## Fe4C3O (space group R-3m)
MACE-MPA-0 (machine-learned potential) results
remark: without LO-TO splitting
highest phonon wavenumber at q = 0 (without LO–TO splitting): 354 cm⁻¹

## C10ZnMn2O10 (space group P-1)
r²SCAN+rVV10 results
remark: without LO-TO splitting
highest phonon wavenumber at q = 0 (without LO–TO splitting): 2130 cm⁻¹

## Y2Co6Al3B (space group P-6m2)
MACE-MPA-0 (machine-learned potential) results
remark: without LO-TO splitting
highest phonon wavenumber at q = 0 (without LO–TO splitting): 491 cm⁻¹

## Pt₃Pd₃V₂ (space group Fmmm, #69)
DFT-PBEsol results
remark: without LO-TO splitting
highest phonon wavenumber at q = 0 (without LO–TO splitting): 244 cm⁻¹

## Zn₃NiLa₂ (space group Pmm2, #25)
MACE-MPA-0 (machine-learned potential) results
remark: without LO-TO splitting
highest phonon wavenumber at q = 0 (without LO–TO splitting): 147 cm⁻¹

## NiPtCo₃Mn₅ (space group P4mm, #99)
MACE-MPA-0 (machine-learned potential) results
remark: without LO-TO splitting
highest phonon wavenumber at q = 0 (without LO–TO splitting): 269 cm⁻¹

## NiPd₄RuSi₃ (space group Amm2, #38)
MACE-MPA-0 (machine-learned potential) results
remark: without LO-TO splitting
highest phonon wavenumber at q = 0 (without LO–TO splitting): 376 cm⁻¹

## CS₂ (space group P4₂/mnm, #136), under 6 GPa
rVV10 results
remark: without LO-TO splitting
highest phonon wavenumber at q = 0 (without LO–TO splitting): 1489 cm⁻¹
experimental value: CS2 (Cmce) at ambient pressure: highest zone-centre phonon = 1530 cm⁻¹ (ATR infrared)

## PdCoFeMn (space group I-4m2, #119)
SevenNet-l3i5 (machine-learned potential) results
remark: not the ground state; without LO-TO splitting
highest phonon wavenumber at q = 0 (without LO–TO splitting): 259 cm⁻¹

## Zr4Mo3 (space group C2/m)
EAM (force field) results
remark: without LO-TO splitting
highest phonon wavenumber at q = 0 (without LO–TO splitting): 243 cm⁻¹

## Sn₂HfLa₂ (space group Immm, #71)
DFT-PBEsol results
remark: without LO-TO splitting
highest phonon wavenumber at q = 0 (without LO–TO splitting): 173 cm⁻¹

## URu4B (space group P6/mmm)
MACE-MPA-0 (machine-learned potential) results
remark: without LO-TO splitting
highest phonon wavenumber at q = 0 (without LO–TO splitting): 685 cm⁻¹